First-principles data

MACE-MPA-0 (machine-learned potential) predicts that KLiNb₂O₆ (R3) (remark: without LO-TO splitting) has a maximum zone-center phonon frequency (no LO-TO splitting) of 748 cm^-1.
GGA-PBEsol predicts that ε-TiH₂ (I4/mmm) (-0.8% biaxial strain parallel to (001)) (remark: without LO-TO splitting) has a maximum zone-center phonon frequency (no LO-TO splitting) of 1366 cm^-1.
r2SCAN+rVV10 predicts that WMoTe₄ (P6̄m2) (remark: without LO-TO splitting) has a maximum zone-center phonon frequency (no LO-TO splitting) of 292 cm^-1.
GGA-PBEsol predicts that GeSnO₄ (Cmmm) (uniaxial strain ∥ [010]: -1.5%) (remark: without LO-TO splitting) has a maximum zone-center phonon frequency (no LO-TO splitting) of 794 cm^-1.
PBE+D3(BJ) predicts that AlPS₄ (P4̄2c) (+3% biaxial strain parallel to (001)) (remark: without LO-TO splitting) has a maximum zone-center phonon frequency (no LO-TO splitting) of 569 cm^-1.
GGA-PBEsol gives Ga2AlAs3 (Imm2) (+1% biaxial strain in the (001) plane) (remark: without LO-TO splitting) a maximum zone-center phonon frequency (no LO-TO splitting) of 350 cm^-1.
GGA-PBEsol predicts that Sn2ZrTiO6 (Pmm2) (remark: without LO-TO splitting) has a maximum zone-center phonon frequency (no LO-TO splitting) of 752 cm^-1.
PET-OMAD-S (machine-learned potential) predicts that CdHgSe2 (P3m1) (-2.4% uniaxial strain along [1-100]) (remark: without LO-TO splitting) has a maximum zone-center phonon frequency (no LO-TO splitting) of 182 cm^-1.
PET-OMat-S (machine-learned potential) gives NiRu (P4/mmm) (at the lattice parameters of NiFe) (remark: without LO-TO splitting) a maximum zone-center phonon frequency (no LO-TO splitting) of 301 cm^-1.
GGA-PBEsol gives ScAlN₂ (P4/mmm) (+1.6% biaxial strain parallel to (100)) (remark: without LO-TO splitting) a maximum zone-center phonon frequency (no LO-TO splitting) of 595 cm^-1.
optB88-vdW predicts that 1T-NbTe₂ (P3̄m1) (sheared by +3.38% between the [11̄00] and [0001] axes) (remark: without LO-TO splitting) has a maximum zone-center phonon frequency (no LO-TO splitting) of 245 cm^-1. Experimentally, unstrained NbTe2 (monoclinic distorted 1T, C2/m) has a highest zone-centre phonon of 254.1 cm⁻¹ (Raman spectroscopy).
GGA-PBE gives MgS (P3m1) (+1% biaxial strain parallel to (0001)) (remark: without LO-TO splitting) a maximum zone-center phonon frequency (no LO-TO splitting) of 403 cm^-1. Experiment gives unstrained MgS (Fm-3m) a highest zone-centre phonon of 240 cm⁻¹ (infrared spectroscopy).
GGA-PBEsol gives NaSbO₂ (P4mm) (-1% biaxial strain parallel to (110)) (remark: without LO-TO splitting) a maximum zone-center phonon frequency (no LO-TO splitting) of 444 cm^-1.
SevenNet-0 (machine-learned potential) gives AgCuSn₂ (Pnnm) (remark: doubtful: it relaxed to a cell whose proportions differ from the given one's by over 8%; without LO-TO splitting) a maximum zone-center phonon frequency (no LO-TO splitting) of 198 cm^-1.
PET-OMat-S (machine-learned potential) gives Sn₂ZnS₂Se (Imm2) (remark: without LO-TO splitting) a maximum zone-center phonon frequency (no LO-TO splitting) of 240 cm^-1.
GGA-PBEsol predicts that Bi2OSeCl2 (P-4m2) (on the lattice of Bi2OSCl2) (remark: without LO-TO splitting) has a maximum zone-center phonon frequency (no LO-TO splitting) of 263 cm^-1.